Computed values

crystal & symmetry & case & theory & remark & result & experiment \\
\hline
Ta$_{2}$VMo$_{3}$(101) slab & #123 & 11.9 Å slab & HSEsol & doubtful: it includes the strain energy of another functional's geometry & specific surface energy 3.53 J/m² & - \\
Ta2CoNi5Al4 & I4/mmm & - & LDA & doubtful: it includes the strain energy of another functional's geometry & E$_{f}$ -0.54 eV atom⁻¹ & - \\
ZrCoZnIn & #216 & In$_{\mathrm{Zn}}^{×}$, 32-atom simulation cell & PBEsol & - & mean density of states in a window of roughly ±0.4 eV centred on E$_{F}$ 0.379 states/eV per atom & - \\
ordered ZrPtSi$_{0.5}$Ge$_{0.5}$ & #31 & - & WC & - & calculated E$_{g}$ 0.00 eV & - \\
LiTlHgTe$_{2}$(110) slab & #12 & 8.6 Å slab & r²SCAN+SOC & - & ionisation energy 5.02 eV & - \\
CeRh2B2C & I4/mmm & (100) surface, 5.7 Å film & r2SCAN & - & WF 3.98 eV & - \\
BaMg$_{2}$Ag$_{2}$Ga$_{2}$(10-11) slab & #166 & 3.9 Å slab & HSE06 & doubtful: it includes the strain energy of another functional's geometry & specific surface energy 0.79 J/m² & - \\
Si$_{2}$Se & #63 & 2D sheet, 1-layer & HSEsol & - & conduction band minimum below the vacuum level 4.54 eV & - \\
CaMgSi (calcium magnesium silicide) & #129 & - & SevenNet-0 (machine-learned potential) & - & average volume per atom 23.3 Å3/atom & CaMgSi (Pnma): volume 22.68 Å³/atom (100 K, diffraction) \\
trigonal Fr₂ThI₆(101̄0) slab & P3̄m1, no. 164 & 7.3 Å film & TASK & - & ionisation energy 5.92 eV & - \\
MgPd$_{3}$Cu$_{2}$ & #164 & - & r2SCAN & - & calculated E$_{g}$ 0.00 eV & - \\
tetragonal K₃MnH₅ & I4/mcm, no. 140 & neutral H vacancy (V_H) (1-fold site), 36-atom cell & LDA & not the ground state & total spin moment per cell 19 μB; max. atomic spin moment m$_{s}$ 4.602 μB & - \\
InTaO$_{4}$ (indium tantalate) & #109 & Vac$_{\mathrm{O}}^{×}$ (next to 1 In and 2 Ta), 24-atom simulation cell & MVS & - & median optical transition energy 7.200 eV & - \\
W2RuPt & I4/mmm & (100) surface, 7.8 Å film & BEEF-vdW & doubtful & mean density of states in a window of roughly ±0.2 eV centred on E$_{F}$ 0.928 states/eV per atom & - \\
MoPt$_{2}$(100) slab & #71 & 5.5 Å slab & HSEsol+SOC & - & calculated E$_{g}$ 0.00 eV & - \\
Cr4AlGeC2 & P-6m2 & (11-20) surface, 4.3 Å film & SevenNet-l3i5 (machine-learned potential) & - & specific surface energy 2.18 J/m² & - \\
HfTi$_{2}$O & #65 & - & PBEsol & - & transverse sound velocity v$_{t}$ of the polycrystalline aggregate 3.433 km s⁻¹; θ$_{D}$^el 468.6 K & - \\
Pt$_{7}$Ni$_{5}$ & #10 & Vac$_{\mathrm{Pt}}^{×}$ (next to 5 Ni and 7 Pt), in the platinum-rich limit, using a cell of 24 atoms & r²SCAN+rVV10 & doubtful: it includes the strain energy of another functional's geometry & E$_{f}$ 1.55 eV & - \\
TaVGe & Pnma & - & HISS & - & mean density of states in a window of roughly ±0.4 eV centred on E$_{F}$ 0.260 states/eV per atom & - \\
L12 Pt3Ag & Pm-3m & (311) surface, 5.9 Å film & PET-OMat-S (machine-learned potential) & - & specific surface energy 1.60 J/m² & - \\
Ti$_{2}$Nb$_{2}$C$_{3}$ & #2 & - & LDA & - & mean density of states in a window of roughly ±0.4 eV centred on E$_{F}$ 0.403 states/eV per atom & - \\
Zr$_{3}$TaC$_{2}$N$_{2}$ & #166 & - & optB88-vdW & - & mean density of states in a window of roughly ±0.4 eV centred on E$_{F}$ 0.307 states/eV per atom & - \\
Y$_{4}$HfRh$_{5}$(110) slab & #123 & 7.0 Å slab & PBEsol & - & WF 3.76 eV & - \\
RuBi$_{2}$O$_{6}$ & #12 & Ge$_{\mathrm{Bi}}$ (8-fold site), substitution level 1/8 & r²SCAN+rVV10 & - & mean density of states in a window of roughly ±0.4 eV centred on E$_{F}$ 0.320 states/eV per atom & - \\